We ran SevenNet-l3i5 (machine-learned potential) on AgNi (space group R-3m) (remark: without LO-TO splitting) and found that its highest-frequency Γ mode without LO–TO splitting is 228 cm^-1.
When Al2Ni (space group P-3m1) is calculated with PET-MAD-S 1.6 (machine-learned potential) (remark: without LO-TO splitting), the highest-frequency Γ mode without LO–TO splitting is 382 cm^-1.
We ran PBE on tin disulfide (SnS2) (space group I-42d) (+2.4% (001) biaxial strain, out-of-plane dimension fixed) (remark: without LO-TO splitting) and found that its highest-frequency Γ mode without LO–TO splitting is 334 cm^-1. In the lab, unstrained SnS2 (P-3m1) shows a highest zone-centre phonon of 339 cm⁻¹ (single crystal, room-temperature far-infrared reflectivity).
When ordered Ga0.5Al0.5Sb (space group Pmn21) is calculated with SevenNet-l3i5 (machine-learned potential) (remark: without LO-TO splitting), the highest-frequency Γ mode without LO–TO splitting is 277 cm^-1.
We ran PBEsol on Ba2O6ScTa (space group Pmm2) (under biaxial strain of -1% in the (010) plane) (remark: without LO-TO splitting) and found that its highest-frequency Γ mode without LO–TO splitting is 737 cm^-1.
We ran PBEsol on L12 NbRu3 (space group Pm-3m) (-2.4% (001) biaxial strain, out-of-plane dimension fixed) (remark: without LO-TO splitting) and found that its highest-frequency Γ mode without LO–TO splitting is 244 cm^-1.
When MoAl3 (space group I4/mmm) is calculated with r2SCAN (remark: without LO-TO splitting), the highest-frequency Γ mode without LO–TO splitting is 388 cm^-1.
When F4ScTl (space group P4/mmm) (ε_[001] = +3%, uniaxial) is calculated with PBEsol (remark: without LO-TO splitting), the highest-frequency Γ mode without LO–TO splitting is 517 cm^-1.